Compound & Space group & System & measured & Theory & Remark & Result \\
\hline
beta′-molybdic oxide & - & strained +4.5% in shear between [010] and [001] & unstrained MoO3 (Pnma): band gap 2.9 eV (direct) & vdW-DF2 & - & theoretical band gap 1.8 eV \\
tetragonal ordered NbSi$_{0.75}$Ge$_{0.25}$Se & I$\bar{4}$2m, No. 121 & - & - & rVV10 & - & lowest zone-center optical phonon frequency (negative if imaginary) 85.29 1/cm \\
triclinic copper(II) selenite (CuSeO$_{3}$) & P$\bar{1}$, No. 2 & - & CuSeO3 (P21/c): volume 13.36 Å³/atom (diffraction) & HSE06+D3(BJ) & not the ground state & average volume per atom 14 Å^3/atom \\
tetragonal Au$_{2}$CdSnTe$_{4}$ (gold cadmium tin telluride) & I$\bar{4}$2m, No. 121 & - & - & r2SCAN meta-GGA & - & density of states N(E) averaged over approximately E$_{F}$ ± 0.2 eV 0.065 states/eV per atom \\
tetragonal MoFe$_{3}$Si$_{2}$ (molybdenum iron silicide) & P4/mmm, No. 123 & - & - & HISS & - & bulk modulus K 320 GPa \\
ZnSnPAs & I212121 & - & - & rev-vdW-DF2 & doubtful: it includes the strain energy of another functional's geometry & formation enthalpy -0.2 eV/atom \\
tetragonal BaVNiAs$_{2}$ (barium vanadium nickel arsenide) & I$\bar{4}$m2, No. 119 & in the BaVNiP$_{2}$ lattice & - & SevenNet-0 (machine-learned potential) & without LO-TO splitting & top zone-centre optical mode 254 1/cm \\
rhombohedral Hf$_{2}$TiSe$_{6}$ (hafnium titanium selenide) & R$\bar{3}$, No. 148 & - & - & rVV10 & - & bulk modulus K 36 GPa \\
tetragonal ordered Hf$_{0.5}$Ti$_{0.5}$O$_{2}$ & P$\bar{4}$2$_{1}$m, No. 113 & - & HfTiO4 (orthorhombic alpha-PbO2 type, disordered, Pbcn): formation enthalpy -2034 kJ/mol (powder, 298 K, oxide-melt solution calorimetry with tabulated oxide enthalpies) & mBEEF & doubtful: it includes the strain energy of another functional's geometry & formation enthalpy -3.6 eV/atom \\
tetragonal intermetallic ScRhGaAl$_{4}$ & P4/mmm, No. 123 & - & - & PET-MAD-S 1.6 (machine-learned potential) & - & elastic tensor component C$_{44}$ 68.00 GPa; VRH Poisson's ratio 0.216; longitudinal wave speed c$_{L}$ in a polycrystal 6.269 km s⁻¹; polycrystalline transverse sound velocity 3.771 km s⁻¹; Debye temperature Θ$_{D}$ from the average sound velocity 485.9 K \\
tetragonal Rh$_{2}$PdAuNi$_{4}$Ge$_{4}$ & I4mm, No. 107 & ε$_{biax}$ = +1.6% in the (001) plane & - & r2SCAN meta-GGA & without LO-TO splitting & top zone-centre optical mode 300 1/cm \\
orthorhombic intermetallic TaNb$_{3}$Au & Cmmm, No. 65 & - & - & r2SCAN+SOC & doubtful: it includes the strain energy of another functional's geometry & enthalpy of mixing ΔH$_{mix}$ from the Fmmm end members Ta$_{4}$Au and Nb$_{4}$Au -11.39 meV per atom \\